beta-TcCl3: calculated and measured properties

### Volume
| source | value | notes |
|---|---|---|
| r2SCAN+rVV10 | 21.3 Å³/atom | calculated |
| r2SCAN+D3(BJ) | 21.46 Å³/atom | calculated |
| rVV10 | 21.73 Å³/atom | calculated |
| lab | 21.35 Å³/atom | 100 K, diffraction |